{"formula": "η-AuSn4", "sg": "Ccce", "experiment": "linear thermal expansion coefficient = 19.7 10⁻⁶/K (298 K, Bond X-ray diffractometry)", "xc": "r²SCAN", "average linear CTE at 100 K [ppm/K]": 17.5, "average linear CTE at 200 K [ppm/K]": 19.5, "average linear CTE at 300 K [ppm/K]": 19.9, "average linear CTE at 400 K [ppm/K]": 20.0, "average linear CTE at 500 K [ppm/K]": 20.0}
{"formula": "B-Ta2O5", "sg": "C2/c", "experiment": "Ta2O5 (phase not stated): linear thermal expansion coefficient = 1.6 10⁻⁶/K", "xc": "r²SCAN", "average linear CTE at 100 K [ppm/K]": 0.6, "average linear CTE at 200 K [ppm/K]": 2.2, "average linear CTE at 300 K [ppm/K]": 3.3, "average linear CTE at 400 K [ppm/K]": 3.8, "average linear CTE at 500 K [ppm/K]": 4.2, "average linear CTE at 700 K [ppm/K]": 4.5}